When CO2-III in Cmce (-2.4% uniaxial strain along [100]) is calculated with PET-OMAD-S+D3(BJ) (machine-learned potential), the volume is 14.7 Å³/atom. Experimentally, unstrained CO2 (Pa-3) has a volume of 14.82 Å³/atom (150 K, diffraction).